Simulation summary

AlGaB2N4 in Amm2, +1% uniaxial strain along [001] by DFT (PBEsol) → average volume per atom 8 A^3/atom
In3Al3P4As2 in Cm, monoclinic, -0.8% biaxial strain in the (010) plane by PET-OMat-S+D3(BJ) (machine-learned potential) → average volume per atom 23 A^3/atom
In2GaSbAs2 in Imm2 by DFT (PBE) → average volume per atom 30 A^3/atom
rock salt lead monotelluride in Fm-3m, cubic by SevenNet-l3i5 (machine-learned potential) → average volume per atom 35 A^3/atom; vs experiment: volume = 29.18 Å³/atom (diffraction)
Ga2TeSe in R3m, rhombohedral, at 3 GPa by PBEsol+D3(BJ) → average volume per atom 24 A^3/atom
SnGe7 in Pmm2, orthorhombic, +1.6% biaxial strain in the (001) plane by DFT (PBE) → average volume per atom 26 A^3/atom
NiC3P4 in I-42m, tetragonal, at 4 GPa by DFT-LDA → average volume per atom 11 A^3/atom
Li2RhAl in F-43m by LAK → average volume per atom 13 A^3/atom; vs experiment: volume = 13.57 Å³/atom (diffraction)
TaAs (tantalum monoarsenide) in I41md, tetragonal by DFT (PBEsol) → average volume per atom 17 A^3/atom
InGaO2 in R3m, rhombohedral by PBE+D3(BJ) → average volume per atom 15 A^3/atom
InBi in R-3m by PET-OMat-S (machine-learned potential) → average volume per atom 30 A^3/atom; vs experiment: InBi (P4/nmm): volume = 29.88 Å³/atom (diffraction)
Li2PbNAs in P4/mmm, +0.5% biaxial strain in the (001) plane by DFT (PBE) → average volume per atom 17 A^3/atom